## NaAs4O6Br (C2/m)
r²SCAN+rVV10 results
formation energy per atom: -1.38 eV/atom

## norsethite BaMg(CO3)2 (R-3c, rhombohedral)
r2SCAN meta-GGA results
formation energy per atom: -2.33 eV/atom
experiment: formation enthalpy -2351 kJ/mol (298.15 K, temperature dependence of the solubility product)

## P2S18 (C2, monoclinic)
r²SCAN+D4 results
formation energy per atom: -0.04 eV/atom

## Ba2CoSbO6 (R-3m, rhombohedral)
r2SCAN meta-GGA results
formation energy per atom: -2.22 eV/atom

## Na3Fe6O10 (C2/c, monoclinic)
r²SCAN+U results
formation energy per atom: -1.69 eV/atom

## GdLuO3 (R-3, rhombohedral)
r2SCAN meta-GGA results
formation energy per atom: -3.74 eV/atom

## Ag5Pb2O6 (Cm, monoclinic)
r2SCAN meta-GGA results
formation energy per atom: -0.45 eV/atom

## YbMn2Si2 (I4/mmm)
r2SCAN meta-GGA results
formation energy per atom: -0.57 eV/atom

## Fe6Ni2N (I4/mmm)
DFT (PBE) results
formation energy per atom: -0.02 eV/atom

## Sb2SeBr (R-3m)
r²SCAN+rVV10 results
formation energy per atom: -0.32 eV/atom

## DyRh3IrPb (R3m)
r2SCAN meta-GGA results
formation energy per atom: -0.40 eV/atom

## LaMgCu (P-62m, hexagonal)
DFT (PBE) results
formation energy per atom: -0.19 eV/atom

## MnFeAsTe (Pmm2)
r²SCAN+rVV10 results
formation energy per atom: -0.13 eV/atom

## B2 SrS
HSE06 hybrid DFT results
formation energy per atom: -2.03 eV/atom
experiment: SrS (Fm-3m): formation enthalpy -113.1 kcal/mol (298 K)

## PtGaI5Cl2 (P-1, triclinic)
r²SCAN+D4 results
formation energy per atom: -0.54 eV/atom

## Sn2Mo3O8 (R3m, rhombohedral)
r²SCAN+rVV10 results
formation energy per atom: -1.91 eV/atom